DFT results

Ta4GaSiN2 (P-6m2)
functional: hybrid DFT (HSE06)
density of states within about 0.2 eV of the Fermi energy: 0.301 states/eV per atom

Mn3Pb (P63/mmc)
functional: hybrid DFT (HSE06)
remark: doubtful
E_f: 0.1 eV per atom

ordered YSc0.5In0.5N2 (P4/mmm, #123), -0.5% isotropic strain within the (001) plane
functional: DFT (r2SCAN)
remark: without LO-TO splitting
highest phonon wavenumber at q = 0 (without LO–TO splitting): 499 cm⁻¹

Cs2KMoF6 (Fm-3m, #225)
functional: PBEsol+DMFT
largest paramagnetic-state d-shell local moment at long times: 2.858 μ_B
maximum instantaneous local moment of a d shell: 2.952 μ_B

YNiAuZn (R3m, #160)
functional: DFT (LDA)
remark: doubtful: it includes the strain energy of another functional's geometry
E_f: -0.5 eV per atom

CdSnSiO5 (C2/c, #15)
functional: DFT-PBEsol
me*: 0.31 m_e

Rh2FeAl (P4/mmm)
functional: HSEsol
V/N: 13 A^3/atom

ReNiPdSe6 (P312, #149), in the unit cell of MnNiPdSe6
functional: rVV10
remark: without LO-TO splitting
highest phonon wavenumber at q = 0 (without LO–TO splitting): 225 cm⁻¹

Pt2NiAl (P4/mmm, #123)
functional: HSE12
bulk elastic modulus: 233 GPa

Ni2SnSb (P-6m2, #187)
functional: DFT-PBEsol
density of states within about 0.2 eV of the Fermi energy: 0.489 states/eV per atom
average vF: 6.592 10⁵ m/s
direction-averaged ωp: 6.270 eV
ab-plane unscreened plasma frequency: 6.905 eV
c-axis unscreened plasma energy: 4.752 eV
orientationally averaged ρλ figure of merit: 9.592 10⁻¹⁶ Ω m²

CuInPd (P21/m)
functional: DFT-PBEsol
aggregate compressional wave velocity VP: 4.453 km s⁻¹
transverse sound velocity vt of the polycrystalline aggregate: 2.117 km s⁻¹
Debye temperature from elastic wave velocities: 285.7 K

CuSn (P21/m, #11)
functional: r2SCAN+rVV10
V/N: 18 A^3/atom
lab value: CuSn (P63/mmc): volume = 19.33 Å³/atom (diffraction)

Ta4Mo3 (R-3m), on the lattice of V4Mo3
functional: DFT-PBEsol
calculated energy gap: 0.0 eV

Cd2ZnSeTe2 (I-4m2, #119), +3.6% shear, axes [001] and [100]
functional: DFT (r2SCAN)
strain energy: 2.983 meV/atom
shear stress σs: 0.862 GPa

La2TiInO6 (R-3)
functional: CAM-B3LYP
V/N: 13 A^3/atom

aluminum antimonide (P63/mmc, #194), -2% isotropic strain within the (0001) plane
functional: HSEsol
V/N: 22 A^3/atom
lab value: unstrained AlSb (F-43m): volume = 28.86 Å³/atom (diffraction)